{"formula": "MgCd2Zn2HgO6", "sg": "Cm", "xc": "DFT (PBEsol)", "volume [Å³ per atom]": 14.0}
{"formula": "NiCuZn2", "sg": "Pmmm", "xc": "PET-OMat-S (machine-learned potential)", "volume [Å³ per atom]": 12.5}
{"formula": "FeCoNi", "sg": "Imm2", "xc": "EAM (force field)", "volume [Å³ per atom]": 11.2}
{"formula": "orthorhombic tridymite (silicon(IV) oxide)", "sg": "C222_1", "measured": "volume 15.08 Å³/atom (diffraction)", "xc": "BKS (force field)", "volume [Å³ per atom]": 14.8}